DFT results

Q: What does r2SCAN+D3(BJ) give for the (100) surface plane of Ca2MgAsSb [Cmc21, #36] (d_slab = 6.6 Å)?
A: The theoretical lowest direct bandgap is 0.651 eV.

Q: What does DFT-PBEsol give for the (11-20) surface plane of WB2 [R-3m, #166] (d_slab = 11.7 Å)?
A: The E_surf is 3.76 J/m^2.

Q: What does PET-OMat-S (machine-learned potential) give for W substituting for Ti in TiRh3 [Pm-3m] (1 in 8)?
A: The substitution energy is 1.19 eV.

Task: estimate the PET-OMat-S (machine-learned potential) result for Au_Al in Nb2AlC MAX phase (1 out of 8).
Answer: substitution energy 0.42 eV

Q: What does DFT (LDA) give for the (101) surface plane of Mg5Pt3 [I4/mcm, #140] (d_slab = 9.4 Å)?
A: The vacuum work function is 3.43 eV.

Q: What does HISS give for the (110) surface plane of ordered PbSe0.8Te0.2 [I4/mmm, #139] (d_slab = 12.4 Å)?
A: The ionisation energy is 4.84 eV.

Task: estimate the SevenNet-0 (machine-learned potential) result for Y_Ca in ordered Sr0.8Ca0.2O [I4/m, #87] (1 out of 4).
Answer: substitution energy -1.03 eV

Q: What does DFT-PBEsol give for the (11-20) surface plane of ordered MgSe0.5Te0.5 [P3m1, #156] (d_slab = 6.6 Å)?
A: The E_vac − E_CBM is 3.27 eV.

Task: estimate the MACE-MPA-0 (machine-learned potential) result for the (11-20) surface plane of ordered Ga0.25Al0.75As0.75Sb0.25 [P3m1, #156] (d_slab = 6.1 Å).
Answer: E_surf 0.49 J/m^2

Q: What does BEEF-vdW give for SrCaLaFe3O9 [P3m1, #156]?
A: The mean density of states in a window of roughly ±0.4 eV centred on EF is 0.346 states/eV per atom, the spin polarisation near the Fermi level is -47.04 % and the largest single-site spin moment (m_max) is 2.868 μB.

Task: estimate the EV93 result for Vac_In^{0} in Ti4InSbN2 [P-6m2, #187] (32 atoms/cell).
Answer: mean density of states in a window of roughly ±0.4 eV centred on EF 0.637 states/eV per atom

Task: estimate the r2SCAN+SOC result for the (100) surface plane of BaIr2BAs [I4mm, #107] (d_slab = 9.9 Å).
Answer: mean density of states in a window of roughly ±0.2 eV centred on EF 0.413 states/eV per atom

Task: estimate the DFT-PBEsol result for Nb2Co3Ag [Ama2].
Answer: frequency of the lowest Γ-point optical mode (negative values denote imaginary frequencies) 68.84 cm^-1

Q: What does DFT-PBEsol give for YPd6Ga4 [P-6m2]?
A: The mean density of states in a window of roughly ±0.4 eV centred on EF is 0.405 states/eV per atom.

Task: estimate the r2SCAN+rVV10 result for the (001) surface plane of Ta3Ga2N [P4132, #213] (d_slab = 3.5 Å).
Answer: E_surf 2.74 J/m^2

Q: What does DFT-HSE06 give for RbO4Br [Pnma, #62]?
A: The theoretical largest Eg near the Fermi energy is 5.945 eV and the theoretical E_LUMO − E_HOMO is 5.945 eV.

Task: estimate the PET-OMat-S (machine-learned potential) result for the (100) surface plane of SrAu2Sn2 [P4/nmm, #129] (d_slab = 7.0 Å).
Answer: E_surf 0.56 J/m^2

Task: estimate the DFT-r2SCAN result for Ag_Rh in Sr3Au2Rh2Ge4 [C2/m, #12] (1 out of 6).
Answer: substitution energy 1.79 eV

Task: estimate the r2SCAN+rVV10 result for a 2D form of FeGeOSe [Pca21, #29] (number of layers: 1) (remark: not the ground state).
Answer: magnetization M 1.00 μB per atom

Q: What does r2SCAN+rVV10 give for a neutral O interstitial in Sc3In3Al2N8 [P3m1] (32-atom cell, from the pure elements)?
A: The formation enthalpy is 0.16 eV.

Q: What does DFT-PBEsol give for a neutral Zr-on-Hf antisite in Hf2ZrTiO8 [C2/m] (36-atom cell)?
A: The mean outward displacement of first-shell atoms from the defect site is 0.011 Å and the largest host-atom relaxation distance is 0.013 Å.

Task: estimate the DFT-HSE06 result for BaGe2As2 [P42mc].
Answer: a 7.852 Å and c-axis lattice parameter 8.701 Å
Experiment gives it a = 7.786, c = 8.664 Å.

Task: estimate the r2SCAN+D3(BJ) result for Br_Se in Hf2SnS5Se [P3m1, #156] (1 out of 4) (remark: doubtful).
Answer: total spin moment per cell 0.239 μB and largest single-site spin moment (m_max) 0.040 μB

Q: What does HSE12s give for a sheet of Fe2Te [P-3m1] (2 layers)?
A: The largest single-site spin moment (m_max) is 3.253 μB.

Q: What does DFT-PBEsol give for the (100) surface plane of NdIrSi3 [I4mm, #107] (d_slab = 6.3 Å)?
A: The mean density of states in a window of roughly ±0.2 eV centred on EF is 1.189 states/eV per atom, the spin polarisation near the Fermi level is 65.92 % and the largest single-site spin moment (m_max) is 3.282 μB.

Task: estimate the PET-OMAD-S (machine-learned potential) result for PbSn3Se4 [Cmmm, #65].
Answer: compression modulus 49 GPa

Q: What does AM05 give for the (110) surface plane of Sr3Cu2In4 [C2/m, #12] (d_slab = 8.6 Å) (remark: doubtful: it includes the strain energy of another functional's geometry)?
A: The E_surf is 0.75 J/m^2.

Q: What does AM05 give for Cd_Zr in ZrGeO4 [I41/a, #88] (1 out of 4)?
A: The total spin moment per cell is 2 μB and the largest single-site spin moment (m_max) is 0.206 μB.

Q: What does rev-vdW-DF2 give for the (100) surface plane of ordered In0.2Al0.8Sb [I-4m2, #119] (d_slab = 6.6 Å) (remark: doubtful: it includes the strain energy of another functional's geometry)?
A: The E_surf is 0.67 J/m^2.

Q: What does r2SCAN+D4 give for the (100) surface plane of ordered InP0.4As0.6 [I-4m2, #119] (d_slab = 4.2 Å)?
A: The E_vac − E_CBM is 3.46 eV.

Q: What does PBEsol+DMFT give for Pb_Ag in AgNi2AsO6 [R3, #146] (1 out of 4)?
A: The largest long-lived d-shell local moment in the paramagnetic state is 1.865 μB and the highest instantaneous on-site magnetic moment of the d electrons is 1.905 μB.

Task: estimate the PBEsol+SOC result for Mo_Nb in ScNbO4 [Pnc2, #30] (1 out of 4).
Answer: total spin moment per cell 0.994 μB, largest single-site spin moment (m_max) 0.730 μB and largest absolute orbital contribution to an atom's magnetic moment 0.055 μB